compound & symmetry & system & lab value & theory & remark & highest phonon wavenumber at q = 0 (without LO–TO splitting) [cm-1] \\
\hline
Mg2HgZn2Se5 & I-4m2 & at 0.5 GPa & - & PBEsol & without LO-TO splitting & 331 \\
orthorhombic Cs$_4$Cd$_2$SnSi & Amm2 & on the lattice of Cs4Zn2SnSi & - & PBEsol & without LO-TO splitting & 303 \\
3R delafossite YCuO$_2$ & - & +2% uniaxial strain along [11-20] & - & r²SCAN+D3(BJ) & without LO-TO splitting & 685 \\
WPd3 & P63/mmc & - & - & MACE-MPA-0 (machine-learned potential) & without LO-TO splitting & 230 \\
CaAcGaO4 & I4mm & on the lattice of SrAcGaO4 & - & r2SCAN & without LO-TO splitting & 612 \\
rhombohedral Rb$_3$LaCl$_6$ & R$\bar{3}$ & - & - & WC & without LO-TO splitting & 252 \\
orthorhombic Cu$_2$In & Cmcm & at 2 GPa & - & HSE06 & without LO-TO splitting & 209 \\
ZrSnSi2CGe3 & Cm & - & - & PBEsol & without LO-TO splitting & 708 \\
tetragonal BaSrCa$_2$Bi$_2$O & I4mm & - & - & r2SCAN & without LO-TO splitting & 302 \\
tetragonal Li$_2$BeSnTe$_4$ & I$\bar{4}$ & - & - & MACE-MPA-0 (machine-learned potential) & without LO-TO splitting & 445 \\
CuAu-type CuInS$_2$ & - & +1.5% biaxial strain in the (110) plane & unstrained CuInS2 (I-42d): highest zone-centre phonon 328 cm⁻¹ (infrared spectroscopy) & PBEsol & without LO-TO splitting & 301 \\
4Hb-TaS2 & P63/mmc & - & TaS2 (2H, P63/mmc): highest zone-centre phonon 400 cm⁻¹ (Raman spectroscopy) & r²SCAN+D3(BJ) & without LO-TO splitting & 400 \\
orthorhombic W$_3$MoSe$_4$Te$_4$ & Pmm2 & - & - & r²SCAN+rVV10 & without LO-TO splitting & 315 \\
hexagonal Y$_3$Sc$_3$CuSi$_2$ & P$\bar{6}$2m & - & - & PBEsol & without LO-TO splitting & 276 \\
tetragonal ZnInSn & P4/nmm & on the lattice of ZnInGa & - & r2SCAN & without LO-TO splitting & 214 \\
orthorhombic ZrNi$_5$ & Cmmm & on the lattice of TiNi5 & - & r2SCAN & without LO-TO splitting & 306 \\
tetragonal In$_3$GaP$_4$ & P$\bar{4}$m2 & - & - & LDA & without LO-TO splitting & 351 \\
1T-PtTe$_2$ & - & +2.25% shear strain between [1-100] and [11-20] & - & PBEsol & without LO-TO splitting & 173 \\
orthorhombic InGa$_2$Si & Pmmm & - & - & SevenNet-l3i5 (machine-learned potential) & doubtful: it relaxed to a cell whose proportions differ from the given one's by over 8%; without LO-TO splitting & 138 \\
tetragonal FeCo$_2$Sb & I4/mmm & -1% biaxial strain in the (001) plane & - & PBEsol & without LO-TO splitting & 244 \\
tetragonal Cs$_2$MoOF$_5$ & I4mm & -3.6% biaxial strain in the (001) plane & - & PET-OMat-S+D3(BJ) (machine-learned potential) & without LO-TO splitting & 844 \\
rhombohedral In$_3$GaSe$_3$S & R3m & at 3 GPa & - & HSE06+D3(BJ) & without LO-TO splitting & 302 \\
tetragonal MgLaMn$_2$Al & I$\bar{4}$m2 & - & - & r2SCAN & doubtful: it relaxed to a cell whose proportions differ from the given one's by over 8%; without LO-TO splitting & 265 \\
Ta2Nb3CN4 & P3m1 & - & - & PBEsol & without LO-TO splitting & 685 \\
rhombohedral Zr$_2$B & R$\bar{3}$m & - & - & PET-OMAD-S (machine-learned potential) & without LO-TO splitting & 738 \\
trigonal Zr$_2$NbVN$_4$ & P3m1 & - & - & MACE-MPA-0 (machine-learned potential) & without LO-TO splitting & 602 \\
rhombohedral PdInO$_2$ & R$\bar{3}$m & - & - & HSE06 & without LO-TO splitting & 683 \\
rhombohedral Pb$_2$BiNbO$_6$ & R3 & on the lattice of Sn2BiNbO6 & - & rVV10 & without LO-TO splitting & 673 \\
tetragonal Ra$_2$SeF$_2$ & I4/mmm & - & - & r2SCAN & without LO-TO splitting & 257 \\
tetragonal Ti$_4$FeNi & P4/mmm & - & - & EAM (force field) & without LO-TO splitting & 284 \\
tetragonal HfSc$_3$Ga$_4$Sb$_4$ & I4mm & - & - & PET-MAD-S 1.6 (machine-learned potential) & without LO-TO splitting & 250 \\
rhombohedral As$_3$SbSe$_2$Te$_4$ & R3m & - & - & SevenNet-l3i5+D3(BJ) (machine-learned potential) & without LO-TO splitting & 212 \\